Calculated properties

According to DFT (PBEsol), orthorhombic Ta2CuRuNi2Ga2 [C222, orthorhombic] has a formation enthalpy of -0.3 eV per atom. At the TPSS level, beta-SrCN2 [R-3m] (at 6 GPa) shows a V/N of 16 A^3/atom. When SrCN2 (R-3m) at ambient pressure is measured, the volume is 17.12 Å³/atom (293 K, diffraction). According to DFT (PBEsol), tetragonal Ti2Au2CuZnAl2 [P-4m2, tetragonal] has a formation enthalpy of -0.3 eV per atom. According to DFT (PBEsol), monoclinic CsLiMgTe2 [C2/m, monoclinic] (remark: without LO-TO splitting) has a highest-frequency Γ mode without LO–TO splitting of 332 cm⁻¹.